orthorhombic PtSn₄ intermetallic in Ccce was studied in PET-OMAD-S (machine-learned potential), where its V/N equals 23 A^3/atom. Experiment gives it a volume of 23.39 Å³/atom (diffraction). MgZn3Si4N8 in R-3m was studied in SevenNet-l3i5 (machine-learned potential), where its V/N equals 9 A^3/atom. Within PET-OMAD-S+D3(BJ) (machine-learned potential), the (001) surface of MoSi2-type FeAl2 in I4/mmm (12.7 Å film) is found to have a surface formation energy of 2.0 J/m^2. Within DFT-HSE06, a two-dimensional structure of ordered In₀.₇₅Ga₀.₂₅Se₀.₃₇₅S₀.₆₂₅ (remark: doubtful) is found to have a VBM depth below vacuum of 6.8 eV. Within PET-OMat-S (machine-learned potential), L12 Pt3Fe in Pm-3m (remark: not the ground state) is found to have an enthalpy of formation of -0.2 eV atom⁻¹. Experimentally, it has a formation enthalpy of -82.6 kJ/mol (give or take 0.024). orthorhombic SnSi₂C₃ in Imm2 was studied in rev-vdW-DF2, where its V/N equals 14 A^3/atom. The (11-20) surface of TiBi2AlO6 in R-3 (11.1 Å film) was studied in DFT-r2SCAN, where its surface formation energy equals 0.3 J/m^2. Within DFT (LDA), trigonal ScInSe₃ (scandium indium selenide) in P3m1 (remark: doubtful) is found to have an ε_∞ (isotropic average) of 9.346.